Crystal, Symmetry, Case, Functional, Remark, Result, experimental value
Al3B2As5, Cm, -, r²SCAN0, -, theoretical widest gap in the density of states around E_F 2.263 eV; theoretical occupied-unoccupied gap 2.263 eV, -
wolframite-type indium orthoniobate, -, "Cu incorporated on the In sublattice, doped with 25% copper", DD-RSH-CAM, doubtful, theoretical widest gap in the density of states around E_F 3.687 eV, -
Li₂B₄O₇ (LB4), I4₁cd, "As incorporated on the O sublattice (site 3 of 4), 1-in-28 replacement", HSE06, -, theoretical widest gap in the density of states around E_F 2.846 eV; theoretical occupied-unoccupied gap 2.403 eV; net spin magnetic moment per cell 1 Bohr magnetons; maximum site-projected spin moment 0.255 Bohr magnetons, undoped Li2B4O7 (I41cd): optical gap = 7.3 eV (absorption edge)
Cs2Pd2CoS4, Fmmm, "neutral O interstitial, 36-atom cell", r²SCAN+rVV10, -, theoretical widest gap in the density of states around E_F 0.660 eV; theoretical occupied-unoccupied gap 0.660 eV, -
ZrNa₂Se₃, C2/m, "Ca incorporated on the Na sublattice (site 1 of 3), 1-in-12 replacement", r2SCAN, -, theoretical widest gap in the density of states around E_F 1.644 eV; theoretical occupied-unoccupied gap 0.000 eV, -
ZrCaGeO₅, P1̄, -, AM05, -, theoretical widest gap in the density of states around E_F 3.873 eV; theoretical occupied-unoccupied gap 3.873 eV, -
Ba2Lu2O5, Ima2, "neutral Li interstitial, 36-atom cell", HSE06, -, theoretical widest gap in the density of states around E_F 2.485 eV; theoretical occupied-unoccupied gap 0.751 eV; net spin magnetic moment per cell 1 Bohr magnetons; maximum site-projected spin moment 0.022 Bohr magnetons, -
delafossite silver aluminium oxide, R3̄m, -, mTASK, -, theoretical widest gap in the density of states around E_F 2.272 eV; theoretical occupied-unoccupied gap 2.272 eV, "band gap = 3.2 eV (3-layer polytype, powder, diffuse reflectance)"
VInCaF₆, P312, "neutral Xe in an interstitial position, 27 atoms per supercell", HSE06, doubtful, theoretical widest gap in the density of states around E_F 2.849 eV, -
BGO (bismuth orthogermanate), -, "Ta incorporated on the Bi sublattice, 1-in-8 replacement", HSE06, -, theoretical widest gap in the density of states around E_F 2.648 eV; theoretical occupied-unoccupied gap 0.026 eV; net spin magnetic moment per cell 2 Bohr magnetons; maximum site-projected spin moment 0.108 Bohr magnetons, "undoped Bi4Ge3O12 (eulytite, I-43d): band gap = 4.1 eV (298 K, approximate value)"
2H delafossite copper aluminum dioxide, -, "In incorporated on the Cu sublattice, 1-in-8 replacement", HSE06, -, theoretical widest gap in the density of states around E_F 0.447 eV; theoretical occupied-unoccupied gap 0.411 eV, -
Cr₂MnSrO₈, P3̄, -, CAM-B3LYP, not the ground state, theoretical widest gap in the density of states around E_F 5.262 eV; theoretical occupied-unoccupied gap 5.262 eV; maximum site-projected spin moment 4.255 Bohr magnetons, -
Sn₂Sb₂Te₅, P3̄m1, -, HSE06, -, theoretical widest gap in the density of states around E_F 0.526 eV; theoretical occupied-unoccupied gap 0.526 eV, -
LaAlO₃ (lanthanum aluminium oxide), Imma, -, PBE0, -, theoretical widest gap in the density of states around E_F 5.967 eV; theoretical occupied-unoccupied gap 5.967 eV, "LaAlO3 (R-3c): band gap = 5.6 eV (single crystal, optical measurement)"
Hg₂RbF₅, Immm, "neutral Rb-site vacancy, 32 atoms per supercell", HSE06, -, theoretical widest gap in the density of states around E_F 2.742 eV; theoretical occupied-unoccupied gap 0.052 eV; net spin magnetic moment per cell 1 Bohr magnetons; maximum site-projected spin moment 0.167 Bohr magnetons, -
Ga₄In₂PAs₅, P3m1, "neutral Ga-site vacancy (site 4 of 4), 36 atoms per supercell", HSE06, doubtful, theoretical widest gap in the density of states around E_F 0.569 eV, -